Simulation summary

Compound, Space group, Case, Theory, Remark, Result, experiment
Mn3Rh2Se8, C2/m, -, PBEsol+DMFT, not the ground state, largest lasting moment of a d shell in the paramagnet 4.404 μB; largest instantaneous moment of a d shell 4.458 μB, -
Zr3Ti4As4, Immm, "neutral Zr vacancy (11-fold site), 33-atom cell", r²SCAN+D3(BJ), -, density of states within about 0.4 eV of the Fermi level 0.653 states/eV per atom, -
Cr4Al, I4/m, "(110) slab, film 9.0 angstroms in thickness", HSE03, -, density of states within about 0.2 eV of the Fermi level 0.379 states/eV per atom, -
Fe4Co3PtNi2, P4mm, "(110) slab, film 4.0 angstroms in thickness", EAM (force field), -, surface energy 1.93 J/m², -
Cu2HgSnTe4, I-42m, "Ni(Sn), 1 out of 4", PBEsol+DMFT, -, largest lasting moment of a d shell in the paramagnet 0.292 μB; largest instantaneous moment of a d shell 0.996 μB, -
Y3ScGa2Se6, Cm, -, r2SCAN, -, density 5.270 g/cm³; mean distance to the nearest neighbour 2.807 Å; lattice constant a 6.988 Å; lattice constant b 12.06 Å; lattice constant c 7.297 Å; β of the conventional cell 108.6 °, -
AgSnGeSe4, C2, -, PBEsol, -, density of states within about 0.4 eV of the Fermi level 0.364 states/eV per atom, -
TiSn4S5Se5, -, "S(Se) (q = 0) (site 5 of 5) in a sheet, 30-atom simulation cell, with respect to the elemental phases", r²SCAN+D3(BJ)-ATM, -, defect formation energy -0.30 eV, -
CaAgGe2, -, "(010) film, about 8 Å thick (on the ordered crystal's own axes), with Cu for the outermost Ag", HISS, -, calculated band gap 0.00 eV, -
PbSi2C3, P3m1, "V(Si) (q = 0) (site 1 of 4), calculated in a cell of 36 atoms", HSE06, -, calculated gap between filled and empty levels 0.000 eV, -
UCoAs2, P4/nmm, "(100) slab, film 7.8 angstroms in thickness", PBEsol, -, net moment 0.40 μB per atom, -
K4ICl3, Pm-3m, -, LDA, -, energy of formation -1.99 eV per atom, -
Zn7SSe6, Imm2, "S(Se) (q = 0) (site 2 of 3), 28-atom simulation cell, with respect to the elemental phases", r2SCAN, -, defect formation energy -0.24 eV, -
SnSi5C6, Pmm2, "C(Sn) (q = 0), calculated in a cell of 72 atoms", r2SCAN, -, calculated widest gap near the Fermi level 1.370 eV; calculated gap between filled and empty levels 1.370 eV, -
CoPtNiAl, R3m, "(11-20) slab, film 8.1 angstroms in thickness", HSE06, -, net moment 0.67 μB per atom, -
Sc4Sb3Se, Pmm2, "S(Se), 1 out of 4", PBEsol, -, density of states within about 0.4 eV of the Fermi level 0.404 states/eV per atom, -
MgBeCd2Te4, Cm, -, PET-OMat-S (machine-learned potential), without LO-TO splitting, top optical phonon 420 cm⁻¹, -
Ti10Ge3Si3, P-62m, "V(Ti) (q = 0) (5-fold site), calculated in a cell of 32 atoms", PBEsol, -, density of states within about 0.4 eV of the Fermi level 0.725 states/eV per atom, -
rutile HfO2, P4_2/mnm, "V(O) (q = 0), supercell of 24 atoms, under hafnium-rich conditions", r2SCAN, -, defect formation energy 1.68 eV, -
Ba2Ir2SnSi, P4mm, "Sb(Sn), 1 out of 4", PBEsol, -, density of states within about 0.4 eV of the Fermi level 0.606 states/eV per atom, -
Pd2NiTe2, Ibam, "(010) surface, 16.9 Å film", r2SCAN, -, work function 4.63 eV, -
beta-Nb2C, -, "Mg(Nb), 1 out of 18", r²SCAN+SOC, -, density of states within about 0.4 eV of the Fermi level 0.467 states/eV per atom, -
Ga3AlAs4, Fmm2, -, HSE06, -, lattice constant a 8.038 Å; lattice constant b 8.042 Å; lattice constant c 11.36 Å; density 4.848 g/cm³; mean distance to the nearest neighbour 2.459 Å; mean distance from Ga to its 4 nearest neighbours 2.462 Å, -
Hg2TeBr3, P21/c, -, HSE06+D3(BJ), -, calculated widest gap near the Fermi level 2.724 eV; calculated gap between filled and empty levels 2.724 eV, band gap 2.03 eV (optical absorption edge)